Computed values

When a sheet of HfZrS4 (space group C2/m) (2 layers) is calculated with revTPSS, the CBM depth below vacuum is 5.33 eV.
When Zr2TaTiSi8 (space group C222, orthorhombic) is calculated with PET-OMat-S (machine-learned potential), the K_0 is 136 GPa.
When TiMoN(110) (space group I4_1md, tetragonal) (4.4 Å thick film) is calculated with r2SCAN+D3(BJ), the calculated VBM–CBM gap is 0.00 eV.
We ran BLYP on the (11-20) surface of B4N2AsP (space group R3m) (7.4 Å film) (remark: doubtful: the gap is so narrow that the bands may be crossed or inverted) and found that its calculated lowest direct bandgap is 0.619 eV.
When vanadium incorporated on the Hf sublattice (site 1 of 2) in Hf3ZrO8 (space group Pmm2, orthorhombic) (1 out of 6) is calculated with DFT (LDA) (remark: doubtful), the total magnetization of the cell is 1 Bohr magnetons.
We ran DFT (PBEsol) on Fe2Ni3Al5(010) (space group C2/m, monoclinic) (5.9 Å thick film) (remark: doubtful) and found that its average nearest-neighbor distance ⟨d_NN⟩ is 2.429 Å, its film thickness (nucleus to nucleus) is 4.220 Å and its minimum interatomic distance is 2.393 Å.
We ran DFT (r2SCAN) on a freestanding sheet of tellurite (tellurium dioxide) (1 monolayer) and found that its CBM depth below vacuum is 3.32 eV.
We ran DFT (r2SCAN) on CsCl-type TaMo and found that its K_0 is 241 GPa.
We ran DFT (PBEsol) on a neutral V_C center (site 4 of 6) in NbSiC2 (space group P3m1, trigonal) (48-atom supercell, elemental reference states) and found that its energy of formation is 0.21 eV.
We ran PBEsol+D3(BJ) on the (110) surface of lithium iodide (LiI) (space group Fm-3m, cubic) (8.5 Å thick film) and found that its CBM depth below vacuum is 2.05 eV. When LiI (Fm-3m) is measured, the electron affinity is 1.4 eV.
We ran PW91 on Y3Sb2P (space group Immm, orthorhombic) and found that its density of states within about 0.4 eV of the Fermi energy is 0.176 states/eV per atom.
We ran PBE0@PBE on MgHf2O5 (space group Cmcm) and found that its calculated VBM–CBM gap is 7.22 eV.
When tetragonal lanthanum niobate is calculated with PBE0@PBE, the calculated VBM–CBM gap is 6.90 eV. Experimentally, LaNbO4 (monoclinic fergusonite, C2/c) has a band gap of 4.35 eV (powder, UV-vis diffuse reflectance).
When FeB-type lanthanum monosilicide is calculated with DFT (r2SCAN), the density of states within about 0.2 eV of the Fermi energy is 0.780 states/eV per atom.
When AgCuAl2O4(11-20) (space group P-6m2, hexagonal) (7.3 Å thick film) is calculated with PBE+D4, the ionisation energy is 4.64 eV.
When Pt2GeSi (space group Pmma, orthorhombic) is calculated with DFT (PBE), the formation energy from the elements is -0.47 eV atom⁻¹.